First-principles data

Bi1 P3 Sb4 Sr4 (I4mm) by r2SCAN → crystallographic density D_x 5.077 g/cm³, ⟨d_NN⟩ 2.737 Å, lattice constant a 6.430 Å, lattice constant c 18.03 Å, mean nearest-neighbour (NN) separation for phosphorus 2.464 Å, mean nearest-neighbour (NN) separation for bismuth 2.824 Å
Sn2Ge4SeSTe4 (Pm) by PBE → crystallographic density D_x 5.676 g/cm³, ⟨d_NN⟩ 2.816 Å, average distance from Se to its 6 nearest neighbors 2.989 Å, average distance from S to its 6 nearest neighbors 2.956 Å
Mg3ZnSi4N8 (R-3m) by PBE → crystallographic density D_x 4.347 g/cm³, ⟨d_NN⟩ 1.996 Å, lattice constant a 5.696 Å, lattice constant c 14.79 Å, average distance from Zn to its 6 nearest neighbors 2.190 Å, average distance from Mg to its 6 nearest neighbors 2.186 Å
C1 Hf1 Si1 Zr1 (Pmc2_1) by r2SCAN → crystallographic density D_x 8.946 g/cm³, ⟨d_NN⟩ 2.355 Å, lattice constant a 3.399 Å, b-axis length 5.033 Å, lattice constant c 6.724 Å, average distance from Zr to its 7 nearest neighbors 2.612 Å
O10 Ti1 V2 W1 (Pmn2_1) by r2SCAN → crystallographic density D_x 3.769 g/cm³, ⟨d_NN⟩ 1.735 Å, lattice constant a 5.457 Å, b-axis length 11.73 Å, lattice constant c 6.792 Å, average distance from Ti to its 4 nearest neighbors 1.805 Å
Hf1 S8 V2 Zr1 (C2/m) by PBE+D3(BJ) → crystallographic density D_x 4.624 g/cm³, ⟨d_NN⟩ 2.412 Å, lattice constant a 11.14 Å, b-axis length 6.826 Å, lattice constant c 8.122 Å, lattice angle β of the conventional cell 133.1 deg
V2Fe2BiAs (P-4m2) by r2SCAN → crystallographic density D_x 9.004 g/cm³, ⟨d_NN⟩ 2.442 Å, average distance from As to its 4 nearest neighbors 2.403 Å, average distance from Bi to its 4 nearest neighbors 2.521 Å
Ge1 Mg1 O6 Ti2 (R3) by PBE → crystallographic density D_x 4.254 g/cm³, ⟨d_NN⟩ 1.944 Å, lattice constant a 5.198 Å, lattice constant c 14.44 Å, average distance from Ti to its 6 nearest neighbors 2.007 Å
Bi2 Ga1 O6 Sc1 (R3) by PBE → crystallographic density D_x 7.809 g/cm³, ⟨d_NN⟩ 2.075 Å, lattice constant a 5.686 Å, lattice constant c 14.32 Å, average distance from Sc to its 6 nearest neighbors 2.135 Å, average distance from Ga to its 6 nearest neighbors 2.046 Å
Ge1 O6 Si1 Sn1 (P1) by r2SCAN → crystallographic density D_x 4.053 g/cm³, ⟨d_NN⟩ 1.698 Å, lattice constant a 4.878 Å, b-axis length 5.185 Å, lattice constant c 5.756 Å, average distance from Si to its 4 nearest neighbors 1.628 Å
Cl6 Cs1 Mg2 Tl1 (P-6m2) by PBEsol → crystallographic density D_x 3.823 g/cm³, ⟨d_NN⟩ 2.689 Å, lattice constant a 7.010 Å, lattice constant c 6.109 Å, average distance from Cs to its 12 nearest neighbors 3.604 Å, average distance from Tl to its 12 nearest neighbors 3.602 Å
MgAl (Pmma) by PBE → crystallographic density D_x 2.208 g/cm³, ⟨d_NN⟩ 2.959 Å, average distance from Mg to its 12 nearest neighbors 3.016 Å, average distance from Al to its 12 nearest neighbors 3.004 Å
In1 P4 Y3 (Pm-3m) by r2SCAN → crystallographic density D_x 4.618 g/cm³, ⟨d_NN⟩ 2.832 Å, lattice constant a 5.664 Å, average distance from P to its 6 nearest neighbors 2.832 Å
As4 Hg3 Na4 Zn1 (I-42m) by r2SCAN → crystallographic density D_x 6.369 g/cm³, ⟨d_NN⟩ 2.809 Å, lattice constant a 6.200 Å, lattice constant c 14.36 Å, average distance from Zn to its 4 nearest neighbors 2.647 Å, average distance from Hg to its 4 nearest neighbors 2.813 Å
Bi2 Sb2 Se1 Te5 (Pm) by PBE+D3(BJ) → crystallographic density D_x 7.220 g/cm³, ⟨d_NN⟩ 3.003 Å, lattice constant a 7.430 Å, b-axis length 4.289 Å, lattice constant c 10.25 Å, lattice angle β of the conventional cell 103.9 deg
Cu1 Fe3 (Pm-3m) by PBEsol → crystallographic density D_x 8.829 g/cm³, ⟨d_NN⟩ 2.486 Å, lattice constant a 3.516 Å, average distance from Fe to its 12 nearest neighbors 2.486 Å, average distance from Cu to its 12 nearest neighbors 2.486 Å
Mg6 Si1 Sn2 (Immm) by PBEsol → crystallographic density D_x 3.164 g/cm³, ⟨d_NN⟩ 2.796 Å, lattice constant a 4.674 Å, b-axis length 6.607 Å, lattice constant c 13.98 Å, average distance from Sn to its 8 nearest neighbors 2.899 Å
Ge3 La2 Ni4 Si1 (Amm2) by PBEsol → crystallographic density D_x 7.576 g/cm³, ⟨d_NN⟩ 2.491 Å, lattice constant a 5.871 Å, b-axis length 5.837 Å, lattice constant c 9.704 Å, average distance from Ge to its 5 nearest neighbors 2.426 Å
Na4 O6 Se1 Te1 (P3) by PBEsol → crystallographic density D_x 3.693 g/cm³, ⟨d_NN⟩ 1.999 Å, lattice constant a 5.665 Å, lattice constant c 6.382 Å, average distance from Te to its 3 nearest neighbors 1.880 Å, average distance from Se to its 3 nearest neighbors 1.710 Å
Sc3Al2GaN6 (C2/m) by PBE → crystallographic density D_x 4.639 g/cm³, ⟨d_NN⟩ 2.130 Å, lattice constant a 5.346 Å, b-axis length 9.258 Å, lattice constant c 5.267 Å, lattice angle β of the conventional cell 109.8 deg
baddeleyite-type NbNO (P21/c) by PBEsol → crystallographic density D_x 6.455 g/cm³, ⟨d_NN⟩ 2.004 Å, lattice constant a 4.952 Å, b-axis length 5.017 Å, lattice constant c 5.168 Å, lattice angle β of the conventional cell 99.95 deg; vs experimental value: a = 4.97, b = 5.033, c = 5.193 Å (298 K, X-ray diffraction, on the paper's own axes)
Li4ZrTiSi2O10 (P4mm) by PBEsol → crystallographic density D_x 3.364 g/cm³, ⟨d_NN⟩ 1.772 Å, lattice constant a 6.597 Å, lattice constant c 4.344 Å, mean nearest-neighbour (NN) separation for titanium 1.709 Å, mean nearest-neighbour (NN) separation for zirconium 1.918 Å
Ge2 N4 O2 Si1 Ti1 (P1) by PBEsol → crystallographic density D_x 3.670 g/cm³, ⟨d_NN⟩ 1.740 Å, lattice constant a 5.150 Å, b-axis length 5.532 Å, lattice constant c 5.533 Å, average distance from Si to its 4 nearest neighbors 1.713 Å
KNaLa2Sn4O12 (Pmm2) by PBE → crystallographic density D_x 6.074 g/cm³, ⟨d_NN⟩ 2.203 Å, lattice constant a 5.771 Å, b-axis length 8.262 Å, lattice constant c 5.772 Å, average distance from K to its 12 nearest neighbors 3.033 Å
rhombohedral KNbO3 (R3m) by PBEsol → crystallographic density D_x 4.664 g/cm³, ⟨d_NN⟩ 2.072 Å, average distance from K to its 6 nearest neighbors 2.791 Å; vs experimental value: KNbO3 (Amm2): density = 4.59 g/cm³ (298 K)
K2AlInTe4 (I-42m) by PBEsol → crystallographic density D_x 4.688 g/cm³, ⟨d_NN⟩ 2.905 Å, lattice constant a 8.534 Å, lattice constant c 7.105 Å, average distance from In to its 4 nearest neighbors 2.814 Å, average distance from Al to its 4 nearest neighbors 2.664 Å
ilmenite TiCoO3 by PBE → crystallographic density D_x 4.961 g/cm³, ⟨d_NN⟩ 1.919 Å, lattice constant a 5.065 Å, lattice constant c 13.99 Å, average distance from Co to its 6 nearest neighbors 2.097 Å; vs experimental value: density = 5 g/cm³, a = 5.06, c = 13.892 Å (single crystal, 100 K, single-crystal X-ray diffraction)
Al2 Nb1 O8 Ta1 (Cm) by PBE → crystallographic density D_x 5.141 g/cm³, ⟨d_NN⟩ 1.845 Å, lattice constant a 16.18 Å, b-axis length 3.610 Å, lattice constant c 5.040 Å, lattice angle β of the conventional cell 90.05 deg
Al2 B4 N5 P1 (C222) by r2SCAN → crystallographic density D_x 3.291 g/cm³, ⟨d_NN⟩ 1.709 Å, lattice constant a 4.041 Å, b-axis length 12.27 Å, lattice constant c 4.034 Å, average distance from N to its 2 nearest neighbors 1.676 Å
Cd1 In4 O8 Zn1 (F-43m) by PBE → crystallographic density D_x 6.525 g/cm³, ⟨d_NN⟩ 2.158 Å, lattice constant a 9.201 Å, average distance from Cd to its 4 nearest neighbors 2.198 Å, average distance from Zn to its 4 nearest neighbors 2.099 Å
Al3 As4 Ga3 Sb2 (P3m1) by PBEsol → crystallographic density D_x 4.628 g/cm³, ⟨d_NN⟩ 2.493 Å, lattice constant a 4.130 Å, lattice constant c 20.24 Å, average distance from Ga to its 4 nearest neighbors 2.532 Å, average distance from Al to its 4 nearest neighbors 2.530 Å
O6 Pb1 Sn1 Sr1 Ti1 (F-43m) by PBE → crystallographic density D_x 7.031 g/cm³, ⟨d_NN⟩ 2.157 Å, lattice constant a 8.075 Å, average distance from Pb to its 12 nearest neighbors 2.855 Å, average distance from Sr to its 12 nearest neighbors 2.855 Å